Calculated properties

Calculations on fluorite PrO2 (space group Fm-3m) (at 4 GPa) with HSEsol yield a total magnetic moment per atom of 0.33 Bohr magnetons per atom.
Calculations on CoNi2Pd (space group I-4m2) (constrained to the CoNi2Cu lattice) with DFT-PBEsol yield a total magnetic moment per atom of 0.81 Bohr magnetons per atom.
With DFT (LDA), we obtain for ordered CoSi0.5Ge0.5 (space group P4/mmm) (ε = +2% along [110], all other strain components zero) a total magnetic moment per atom of 0.19 Bohr magnetons per atom.
Calculations on full-Heusler Co2FeAl (ε = +1.5% along [001], all other strain components zero) with vdW-DF-cx yield a total magnetic moment per atom of 1.24 Bohr magnetons per atom. Experiment gives unstrained Co2FeAl (Fm-3m) a saturation moment per atom of 1.35 μB (polycrystal, 4.2 K, SQUID magnetometry).
With DFT-r2SCAN, we obtain for Dy2IrNi (space group Fm-3m) a total magnetic moment per atom of 2.44 Bohr magnetons per atom.
Calculations on Ag2Pb2Ni3O6 (space group P-31m) with PBE+U yield a total magnetic moment per atom of 0.00 Bohr magnetons per atom.
Calculations on TiVO4 (space group I-4m2) (-3.6% uniaxial strain along [001]) with DFT (LDA) yield a total magnetic moment per atom of 0.15 Bohr magnetons per atom.
Calculations on CoZnO2 (space group P3m1) (-0.75% isotropic strain within the (0001) plane) with DFT-PBE (remark: not the ground state) yield a total magnetic moment per atom of 0.75 Bohr magnetons per atom.
Calculations on D03-ordered triiron aluminide with DFT-PBEsol yield a total magnetic moment per atom of 1.46 Bohr magnetons per atom. As measured, Fe3Al (Fm-3m) has a saturation moment per atom of 1.3 μB.
With DFT-PBE, we obtain for Cs2MnS2 (space group Ibam) (+2% uniaxial strain along [001]) a total magnetic moment per atom of 1.00 Bohr magnetons per atom.
With DFT-r2SCAN, we obtain for MnCr2As2O10 (space group Fddd) a total magnetic moment per atom of 0.60 Bohr magnetons per atom.
With AM05, we obtain for RuPtMn2 (space group F-43m) (constrained to the FePtMn2 lattice) (remark: doubtful) a total magnetic moment per atom of 1.07 Bohr magnetons per atom.
With DFT-PBE, we obtain for CrFeAlSb (space group P21) a total magnetic moment per atom of 0.99 Bohr magnetons per atom.
With DFT (LDA), we obtain for Fe2Co3Ni3 (space group P-4m2) (+0.5% isotropic strain within the (001) plane) a total magnetic moment per atom of 1.42 Bohr magnetons per atom.
Calculations on IrCo3 (space group P-6m2) (+1% isotropic strain within the (0001) plane) with DFT-PBE yield a total magnetic moment per atom of 1.27 Bohr magnetons per atom.
With DFT-PBEsol, we obtain for MnZn (space group Pm-3m) (+2% isotropic strain within the (110) plane) a total magnetic moment per atom of 1.42 Bohr magnetons per atom.